Computed values

Bi2ZnTiO6 (R3) by DFT-HSE06 => ΔHf -1.8 eV atom⁻¹
MnCrO4 (Cmmm, No. 65) by DFT-r2SCAN => magnetic moment per atom 0.0 μB/atom; vs measured: Mn0.5Cr0.5O2 (alloy, orthorhombically distorted rutile, CaCl2 type, Pnnm): saturation moment per atom 0.107 μB
LiLuOF2 (Cmcm, No. 63) by DFT-HSE06 => computed band gap 6.5 eV
Cs5SbI2 (P4/mmm, No. 123) by optB86b-vdW => magnetic moment per atom 0.0 μB/atom
YGaI6 (R3, No. 146) by r²SCAN+rVV10 => ρ 4.89 g/cm^3, cohesive energy Ec 3.02 eV atom⁻¹
YbBeGe (P4/nmm, No. 129) by DFT-r2SCAN => ρ 7.96 g/cm^3, energy relative to the most stable decomposition products 82 meV per atom, cohesive energy Ec 3.74 eV atom⁻¹, electronic DOS g(EF) 0.40 per eV per atom
La2SmV3O12 (I4_1/amd, No. 141) by a learned potential, quasi-harmonic to first order, on a structure that the potential relaxed and DFT didn't => MLIP-predicted c-axis CTE at room temperature 6.5 ppm/°C
Sc5Pt8Al3 (Pm-3m) by DFT-PBE => magnetic moment per atom 0.0 μB/atom
KB3O5 (P21/c) by r²SCAN+rVV10 => bulk elastic modulus 43 GPa
Cs2LiIr(CN)6 (Fm-3m, No. 225) by r²SCAN+rVV10 => bulk elastic modulus 32 GPa
wurtzite MnO (P63mc) by DFT-r2SCAN => ρ 4.58 g/cm^3, cohesive energy Ec 4.94 eV atom⁻¹; vs measured: MnO (Fm-3m): density 5.45 g/cm³ (298 K); MnO (rock-salt, Fm-3m): cohesive energy 4.75 eV per atom
nickeline (NiAs) (P63/mmc) by r²SCAN+rVV10 => atomic volume 14 Å³ per atom; vs measured: volume 14.07 Å³/atom (diffraction)
AgBiSe2 (P-3m1, No. 164) by DFT-r2SCAN => electronic dielectric permittivity εel (r2SCAN meta-GGA) 17.64
Cs3TlCl6 (F-43m, No. 216) by DFT-r2SCAN => ρ 3.63 g/cm^3, cohesive energy Ec 2.94 eV atom⁻¹
Sm2O2Te (I4/mmm) by DFT-PBE (remark: 4f moments left out) => magnetic moment per atom 0.0 μB/atom
K5Ag2Se2Cl3 (I4/mmm, No. 139) by rev-vdW-DF2 => ΔHf -1.4 eV atom⁻¹
Ca2FeGaO5F (Cc) by r²SCAN+U => ρ 4.60 g/cm^3
Mn2NI (Pna2_1, No. 33) by r²SCAN+rVV10 => max. atomic moment 3.66 μB, saturation magnetization 0.00 T, energy by which FM order is favored over the best competing order -255 meV per magnetic atom
Lu2ZrO4Te (P4/mmm, No. 123) by DFT-r2SCAN => ρ 8.66 g/cm^3, energy relative to the most stable decomposition products 64 meV per atom, cohesive energy Ec 6.82 eV atom⁻¹
Cr2Co4GeSi (P4/mmm) by DFT-PBE => ΔHf -0.2 eV atom⁻¹
BaP2 (C2/c, No. 15) by r²SCAN+rVV10 => computed band gap 0.6 eV
LiW2CN2 (P6_3/mmc, No. 194) by DFT-PBE => atomic volume 10 Å³ per atom
K2NaAlP2 (Ibam, No. 72) by r²SCAN+rVV10 => energy liberated on incorporation of O2 9.35 eV per molecule, first-step O2 uptake by mass 16.8 %
Ca2Y2Fe3O9 (P1, No. 1) by DFT-r2SCAN => max. atomic moment 3.73 μB, saturation magnetization 0.00 T, energy by which FM order is favored over the best competing order -5 meV per magnetic atom
Pb(OH)2 (Fdd2) by DFT-r2SCAN => atomic volume 13 Å³ per atom
SbXeBr3 (I213) by r²SCAN+rVV10 => ρ 4.12 g/cm^3, energy relative to the most stable decomposition products 8 meV per atom, cohesive energy Ec 2.00 eV atom⁻¹
Cr2PuO7 (Cmc21) by DFT-r2SCAN => atomic volume 12 Å³ per atom
β-Mn2V2O7 by r²SCAN+U+rVV10 => ρ 3.90 g/cm^3; vs measured: density 3.8 g/cm³ (thortveitite type, X-ray)
RbAu2Br7 (C2, No. 5) by r²SCAN+rVV10 => atomic volume 34 Å³ per atom
Na3WCl6 (P-31c, No. 163) by DFT-r2SCAN => magnetic moment per atom 0.0 μB/atom
CrTiO3 (R3c) by r²SCAN+rVV10 => ρ 4.83 g/cm^3, cohesive energy Ec 6.23 eV atom⁻¹
KTcCuH9 (Amm2, No. 38) by DFT-r2SCAN => atomic volume 11 Å³ per atom